| compound | space group | case | measured | functional | remark | result |
|---|---|---|---|---|---|---|
| Ca2 Eu1 Zn2 | No. 65 | - | - | HISS | - | wavenumber of the lowest-lying optical phonon at the Brillouin zone centre (negative if imaginary) 57.75 1/cm |
| Ag1 Cu1 Sn1 | No. 129 | - | - | BEEF-vdW | - | DOS within ~0.2 eV of EF 0.401 states/eV per atom |
| Cd2I3Cl3 | C2 | +2% biaxial strain in the (001) plane | - | PBEsol | - | calculated smallest direct gap 2.411 eV |
| Ir5 Tl1 | No. 65 | - | - | PBEsol | - | DOS within ~0.2 eV of EF 1.099 states/eV per atom; polycrystalline shear modulus in the Voigt-Reuss-Hill approximation 117.9 GPa; VRH Young's modulus 311.4 GPa; Hill-averaged Poisson ratio 0.321; longitudinal acoustic velocity (polycrystalline average) 4.585 km/s; polycrystalline transverse sound velocity 2.357 km/s |
| Mo2TeSe3 | C2/m | - | - | r²SCAN+rVV10 | - | E_form -0.63 eV per atom |
| Ba2 Hf1 O6 Pt1 | No. 225 | - | - | LDA | - | Hill-averaged Poisson ratio 0.267; longitudinal acoustic velocity (polycrystalline average) 6.022 km/s; polycrystalline transverse sound velocity 3.397 km/s; elastic-constant Debye temperature TD 477.9 K |
| ZnAl2Te4 | P-42m | - | - | r2SCAN | - | wavenumber of the lowest-lying optical phonon at the Brillouin zone centre (negative if imaginary) 63.83 1/cm; mean clamped-ion dielectric constant 7.316; directionally averaged long-wavelength refractive index 2.705; ne − no 0.007 |
| half-Heusler LiZnAs | F-43m | - | - | PBEsol | - | frequency of the highest optical mode at Γ in the computed cell 333.3 1/cm |
| Cu1 La1 Ni1 Zn1 | No. 160 | - | - | HSE06 | - | DOS within ~0.2 eV of EF 0.549 states/eV per atom; mean magnitude of the group velocity on the Fermi surface 5.047 10⁵ m/s |
| Pb1 Se2 Zn1 | No. 160 | - | - | LDA | without LO-TO splitting | highest phonon wavenumber at q = 0 (without LO–TO splitting) 216 1/cm |
| Li2ZrCl6 | R-3 | - | - | rev-vdW-DF2 | - | wavenumber of the lowest-lying optical phonon at the Brillouin zone centre (negative if imaginary) 86.55 1/cm |
| Ge2 Mn6 Si1 | No. 189 | - | - | r2SCAN | - | polycrystalline transverse sound velocity 3.148 km/s; elastic-constant Debye temperature TD 435.9 K |
| Al6 Cu2 Fe3 Ru1 | No. 107 | - | - | PBEsol | - | enthalpy of mixing ΔH_mix from the P4/mmm end members Fe2CuAl3 and Ru2CuAl3 12.01 meV atom⁻¹; Hill-averaged Poisson ratio 0.265; longitudinal acoustic velocity (polycrystalline average) 6.893 km/s; polycrystalline transverse sound velocity 3.901 km/s; elastic-constant Debye temperature TD 560.7 K |
| AgCl | P63mc | - | AgCl (Fm-3m): highest zone-centre phonon = 119 cm⁻¹ (25 K, far-infrared reflection) | vdW-DF3-opt1 | without LO-TO splitting | highest phonon wavenumber at q = 0 (without LO–TO splitting) 206 1/cm |
| As4 Hf3 Ir4 Zr1 | No. 215 | - | - | BEEF-vdW | - | bulk modulus K 155 GPa |
| KZn4P2As | P4/mmm | on the lattice of RbZn4P2As | - | HSE06 | - | calculated energy band gap 1.02 eV |